DFT results

| Formula | Space group | System | Theory | Result | experimental value |
|---|---|---|---|---|---|
| LiUN2 | I41/amd | (001) surface, 16.5 Å thick | PBEsol+D3(BJ) | total magnetic moment per atom 0.2 μB/atom | - |
| Ti2C | P-3m1 | neutral carbon self-interstitial, 27-site supercell, μ_Ti at the Ti-rich limit | PET-OMat-S (machine-learned potential) | formation energy E_f 0.4 eV | - |
| Sc2IrAl | Fm-3m | neutral Ir vacancy, 32-atom cell | r2SCAN+SOC | DOS near EF (about ±0.4 eV) 0.426 states/eV per atom | - |
| Ag3PS4 | Pmn21 | vanadium-on-phosphorus substitution, substituted fraction x = 1/4 | OFR2 | computed maximum gap around the Fermi energy 1.039 eV; computed highest occupied to lowest unoccupied eigenvalue gap 1.039 eV | undoped Ag3PS4 (Pmn21): band gap = 2.43 eV (powder, diffuse reflectance) |